First-principles data

SevenNet-0 (machine-learned potential) run on fluorite-type magnesium difluoride finished: volume = 10.5 Å³/atom; vs experiment: MgF2 (P42/mnm): volume 10.73 Å³/atom (diffraction)